DFT-PBE run on LiBSiO4 [I-4] finished: volume = 10 Å³ per atom [measured: volume = 9.29 Å³/atom (diffraction)]
optB88-vdW run on HfSnTe4 [P2/m] finished: calculated E_gap = 0.0 eV
vdW-DF-cx+U run on ordered Mg0.5Zn0.5O [Cmmm], biaxial ε∥ = -1.6%, (001) plane finished: volume = 12 Å³ per atom
AM05 run on W3Nb4 intermetallic [R-3m] (remark: doubtful: it includes the strain energy of another functional's geometry) finished: formation energy from the elements = 0.4 eV per atom
DFT-PBEsol run on zinc-blende HfC [F-43m], +1.2% uniaxial strain along [111] finished: cell parameter a = 5.001 Å, calculated density = 10.12 g/cm³, average nearest-neighbor distance = 2.163 Å, shortest Hf–neighbor distance in the first coordination shell = 2.163 Å, distance from Hf to its farthest first-shell neighbor = 2.172 Å, mean transverse normal strain = -0.417 % [measured: unstrained HfC (Fm-3m): density = 12.7 g/cm³ (ceramic, 298 K)]
CHGNet 0.3.0 (machine-learned potential) run on NiAs-type RhBi [P63/mmc] (remark: without LO-TO splitting) finished: maximum zone-center phonon frequency (no LO-TO splitting) = 142 cm^-1
PET-OMAD-S (machine-learned potential) run on HfMoCN [P3m1] finished: elastic modulus C44 = 129.2 GPa, Voigt-Reuss-Hill Poisson ratio ν_VRH = 0.255, longitudinal wave velocity of the polycrystalline aggregate = 6.571 km/s, vt (polycrystal) = 3.768 km/s, θD^el = 560.9 K
MACE-MPA-0 (machine-learned potential) run on Cs2Tl2Br3Cl3 [Fmm2], +1.6% [010] uniaxial strain finished: volume = 40 Å³ per atom
GFN1-xTB (tight binding) run on B4N3As [P-6m2] (remark: doubtful: it relaxed to a cell whose proportions differ from the given one's by over 8%) finished: calculated E_gap = 0.0 eV
DFT-r2SCAN run on Ni2CuSn intermetallic [F-43m], under an applied pressure of 3 GPa finished: DOS within ~0.2 eV of EF = 0.519 states/eV per atom, average vF = 6.568 10⁵ m/s
rev-vdW-DF2 run on α-molybdenum(IV) telluride, biaxial ε∥ = -0.75%, (0001) plane finished: (0001) out-of-plane strain = 0.383 %
DFT (LDA) run on titanium platinum selenide (TiPtSe4) [P2/m] (remark: doubtful: it includes the strain energy of another functional's geometry) finished: formation energy from the elements = -0.7 eV per atom
DFT-PBEsol run on indium sodium oxide (InNaO) [P4/mmm] (remark: without LO-TO splitting) finished: maximum zone-center phonon frequency (no LO-TO splitting) = 292 cm^-1
PET-OMat-S (machine-learned potential) run on BaSrSbCl [P4/mmm] (remark: without LO-TO splitting) finished: maximum zone-center phonon frequency (no LO-TO splitting) = 121 cm^-1
DFT-PBE run on lanthanum orthoniobate [Pmc21] finished: hole effective mass (harmonic mean over directions) = 1.349 m_0
PET-OMat-S (machine-learned potential) run on TaIrCo2 intermetallic [P4/mmm], +1.12% shear, axes [110] and [001] finished: strain energy per atom = 0.983 meV atom⁻¹, shear stress σs = 2.123 GPa
DFT-PBEsol run on Ge3Si3N8 [C2], +0.8% uniaxial strain along [001] finished: distance from Ge to its farthest first-shell neighbor = 1.866 Å, mean transverse normal strain = -0.286 %
PET-OMat-S (machine-learned potential) run on titanium molybdenum aluminum carbide (TiMoAlC) [P-3m1], under an applied pressure of 4 GPa (remark: without LO-TO splitting) finished: maximum zone-center phonon frequency (no LO-TO splitting) = 670 cm^-1
DFT-PBEsol run on GeSc2Se2Te2 [Imm2] finished: formation energy from the elements = -1.0 eV per atom
DFT-PBEsol run on Sn2GeSiO8 [P2/m], under biaxial strain of -3% in the (001) plane, other dimensions fixed (remark: without LO-TO splitting) finished: maximum zone-center phonon frequency (no LO-TO splitting) = 914 cm^-1
DFT-PBEsol run on Si2CGe [Cm] finished: cell parameter a = 12.79 Å, length of lattice vector b = 3.379 Å, unit-cell parameter c = 8.607 Å, calculated density = 3.920 g/cm³, average nearest-neighbor distance = 2.062 Å, conventional-cell β = 105.8 degrees
DFT-PBE run on alpha-lithium metaaluminate, -1.5% [0001] uniaxial strain, lateral dimensions fixed finished: strain energy per atom = 1.725 meV atom⁻¹, uniaxial normal stress (compression negative) = -3.912 GPa
r²SCAN+D3(BJ) run on ordered AlSe0.75S0.25 [P3m1] finished: hole effective mass (harmonic mean over directions) = 0.546 m_0
DFT (LDA) run on Pb4SnSe5 [I4/mmm], +1.5% shear strain between [100] and [001] finished: strain energy per atom = 0.336 meV atom⁻¹, shear stress σs = 0.261 GPa